First-principles data

a calculation of effective masses (r²SCAN on HSE06's structure, without spin-orbit coupling) predicts that monoclinic Li5CdO3 (P2/c) (remark: or more) has a heaviest principal electron mass of 50 m_e. r²SCAN+D4 predicts that triclinic ZnTiH2Se4 (P-1) has a theoretical density of 4.18 g/cc and a ΔE vs. competing phases of 102 meV/atom. r²SCAN with independent particles and HSE06's gap, where absorption reaches 1 per μm gives orthorhombic Cs3PO4 (cesium orthophosphate) (Imm2) (gap: HSE06, wavelength: 589, thickness: 500) a photon energy at which the absorption coefficient reaches 1 μm⁻¹ of 5.98 eV. r²SCAN+U gives layered lithium chromite (R-3m) a largest atomic magnetic moment of 2.41 Bohr magnetons, a saturation magnetic polarisation J_s of 0.00 T and an energetic preference for ferromagnetism over the lowest-lying alternative ordering of -45 meV per magnetic atom. In the lab, it shows an ordered moment of 2.68 μB (for Cr, neutron diffraction). HSE06 gives hexagonal Cs3Be2I7 (P63) a calculated VBM–CBM gap of 4.06 eV. r2SCAN predicts that tetragonal Sr2Hg (P4/mmm) has a net magnetic moment μ of 0.00 Bohr magnetons per atom. r2SCAN predicts that cubic NeRh4P12 (Im-3) has a modulus of rigidity of 113 GPa and a Young's modulus of 275 GPa. r²SCAN+D4 gives triclinic TaTe4I (P-1) an electron DOS mass of 2.40 m_e, a minimum CB to CB+1 separation ΔE_min around the CBM of 0.57 eV, a m*_e along the lightest axis of 0.46 m_e, a heaviest principal electron mass of 2.55 m_e, an energy of the next band above the CBM at the same k-point, relative to the CBM of 1.15 eV and a DOS effective mass m_d* for holes of 0.84 m_e. HSE06 predicts that rhombohedral YBO3 (yttrium orthoborate) (R-3c) has a calculated minimum vertical gap between the valence and conduction bands of 7.05 eV. r2SCAN gives monoclinic Mg2RuH6 (C2/m) a theoretical density of 3.56 g/cc and a cohesive energy per atom of 3.04 eV/atom. GW (G0W0 from r²SCAN) predicts that Tl2SrHfS4 (C2/c) (start: r²SCAN) has a calculated VBM–CBM gap of 2.45 eV. r²SCAN+rVV10 predicts that monoclinic NaPb2Sn2 (C2/m) has a net magnetic moment μ of 0.00 Bohr magnetons per atom. rev-vdW-DF2 gives orthorhombic Li3MgZn2Sb3 (Imm2) a calculated VBM–CBM gap of 0.80 eV. PBEsol, at 300 K with vibrations predicts that tetragonal NbBO4 (I41/amd) has an atomic volume at 300 K with phonon contributions (PBEsol) of 8.91 Å^3/atom. Measurements on it find a volume of 8.81 Å³/atom (diffraction). r2SCAN gives orthorhombic MgCdPtO4 (Imma) a mean atomic volume of 12.2 Å^3/atom. r²SCAN, of the electrons alone, at long wavelengths gives monoclinic Mg2TaN3 (C2/m) a refractive index (RI) of 2.703 and a birefringence magnitude of 0.362. r²SCAN+rVV10, from the Fermi surface gives hexagonal Pd3Tl2Bi (P6/mmm) a ⟨ħω_p⟩ of 5.44 eV. r²SCAN+rVV10 predicts that orthorhombic SrI2 (strontium diiodide) (Pbcn) has a ΔE_f of -1.91 eV/atom. Experiment gives SrI2 (Pbca) a formation enthalpy of -1.959 eV/atom (298 K). optB88-vdW gives tetragonal KRhGe (P4/nmm) a theoretical density of 5.00 g/cc and a DOS at E_F of 0.14 per eV per atom. PBEsol predicts that hexagonal Zr3P2Te (P63/mmc) (wavelength: 633, thickness: 10) has a b* of 14, a chroma C* of 16, a solar absorptivity of a planar surface of 38 %, a light transmittance τ_v of a layer of thickness 10 nm under daylight illumination of 38 %, a width of the spectral range with hyperbolic behavior of 0.00 eV and a polarization-dependent reflectance difference (633 nm) of 6 points. r2SCAN predicts that hexagonal YNi4B (P6/mmm) has a solar absorptivity of a planar surface of 37 %, a plasmonic figure of merit −ε′/ε″ at 250 nm of 0.35, a reflectivity R(λ = 250 nm) of 45 % and a light transmittance τ_v of a layer of thickness 10 nm under daylight illumination of 21 %. r²SCAN+rVV10 predicts that tetragonal Sr2GaTaO6 (strontium gallium tantalate) (I4/m) has a net magnetic moment μ of 0.00 Bohr magnetons per atom. r²SCAN+rVV10 gives rock salt cadmium(II) selenide a ΔE_f of -0.67 eV/atom. In experiments on CdSe (P63mc), the formation enthalpy is -144.8 kJ/mol, or -0.7504 eV/atom. a calculation of effective masses (r²SCAN on HSE06's structure, without spin-orbit coupling) gives chalcopyrite magnesium silicon arsenide (I-42d) an avg. m_h* of 0.42 m_e, an electron DOS mass of 0.35 m_e, a m*_e along the lightest axis of 0.34 m_e, a heaviest principal electron mass of 0.41 m_e, an energy of the next band above the CBM at the same k-point, relative to the CBM of 0.65 eV and a DOS effective mass m_d* for holes of 0.41 m_e. r2SCAN predicts that hexagonal LuPtSn (P-62m) has a theoretical density of 13.01 g/cc, a ΔE vs. competing phases of -137 meV/atom, a cohesive energy per atom of 5.55 eV/atom and a DOS at E_F of 0.29 per eV per atom. r2SCAN gives monoclinic NaMo2SbO8 (C2) a maximum phonon frequency ω_max at the Gamma point (no NAC) of 962 cm⁻¹, a dominant Raman peak position (700–1400 cm⁻¹ window) of 924 cm⁻¹, a Raman scattering efficiency of the strongest peak in the 700–1400 cm⁻¹ range of 431.9 10⁻⁹ per cm and steradian, a differential Raman cross-section per unit volume summed over all non-LO lines between 700 and 1400 cm⁻¹ of 1107.3 10⁻⁹ per cm and steradian and a Raman area ratio A_peak/A_total (strongest peak within 700–1400 cm⁻¹ over full spectrum) of 13 %. r2SCAN gives brannerite-type zinc metavanadate an effective mass of electrons of 3.83 m_e. r²SCAN, from the optical spectrum gives Na3BaHg2 (P6/mmm) a plasma frequency ω_p of the free electrons of 3.92 eV. r²SCAN with independent particles and HSE06's gap, where absorption reaches 1 per μm predicts that trigonal SrCa2Mg6N6 (P-31m) has a photon energy at which the absorption coefficient reaches 1 μm⁻¹ of 3.15 eV. r²SCAN, of the electrons alone predicts that cubic CaCl2 (calcium dichloride) (Pa-3) has a refractive index (RI) of 1.690 and a birefringence magnitude of 0.000. Experiment gives CaCl2 (Pnnm) a refractive index of 1.52 (at 589 nm, 298 K). r²SCAN+rVV10 predicts that tetragonal CrSBr (chromium thiobromide) (I41md) has a net magnetic moment μ of 1.00 Bohr magnetons per atom. In experiments on CrSBr (orthorhombic layered van der Waals, Pmmn), the saturation moment per atom is 0.9167 μB (single crystal, in a saturating field, magnetization). HSE06 predicts that rhombohedral CuTaO3 (R-3c) has a calculated VBM–CBM gap of 2.10 eV. When it is measured, the band gap is 2.23 eV (powder, diffuse reflectance).